Calculated properties

Q: What does r²SCAN give for trigonal ordered Sn0.25Ge0.625Si0.125 (P3m1, No. 156) (sheared by +1.2% between the [0001] and [11-20] axes)?
A: The near-Fermi-level density of states (DOS, window half-width ≈ 0.2 eV) is 0.074 states/eV per atom, the strain energy Es is 0.402 meV per atom and the shearing stress is 0.425 GPa.

Q: What does GW (G0W0 from PBE) give for Y3AlN4 (P3m1)?
A: The calculated E_gap is 2.42 eV.

Task: estimate the HSE06@PBE result for double perovskite Ba2ZnMoO6 (under 8 GPa).
Answer: calculated lowest direct band-gap energy E_dir 4.187 eV

Task: estimate the DFT-LDA result for tetragonal Ba2BiTaO6 (I4/m, No. 87).
Answer: calculated lowest direct band-gap energy E_dir 2.522 eV
In experiments on Ba2BiTaO6 (R-3), the band gap is 3.2 eV (film, 40 nm, optical absorption).

Task: estimate the r²SCAN result for Ti2PtSe2Te4 (P3m1) (remark: doubtful: it includes the strain energy of another functional's geometry).
Answer: E_form -0.81 eV atom⁻¹

Q: What does rev-vdW-DF2 give for trigonal TiSSe (P3m1, No. 156)?
A: The near-Fermi-level density of states (DOS, window half-width ≈ 0.2 eV) is 0.279 states/eV per atom.

Q: What does PBE+U give for monoclinic HfSi2O6 (C2, No. 5)?
A: The calculated lowest direct band-gap energy E_dir is 5.300 eV.

Task: estimate the GGA-PBE result for monoclinic CuBiS3 (C2/m, No. 12) (under 6 GPa) (remark: doubtful: it includes the strain energy of another functional's geometry).
Answer: H − H(R-3c) -184.4 meV per atom

Task: estimate the HSE result for Cs2SnI6 double perovskite.
Answer: calculated E_gap 0.74 eV

Task: estimate the PET-OMAD-S (machine-learned potential) result for monoclinic ScAlO3 (C2/m, No. 12) ((001) biaxial strain, ε∥ = -2.25%, ε⊥ = 0).
Answer: strain energy Es 15.10 meV per atom and average in-plane stress (σxx + σyy)/2 (tensile > 0) -10.92 GPa

Task: estimate the PET-OMAD-S (machine-learned potential) result for hexagonal AuHg (P6_3/mmc, No. 194) (remark: without LO-TO splitting).
Answer: highest Γ-point phonon frequency 169 cm⁻¹

Q: What does rev-vdW-DF2 give for rhombohedral MoSn2S6 (R-3, No. 148) (ε_[0001] = -0.5%, uniaxial)?
A: The V/N is 21.6 A^3/atom.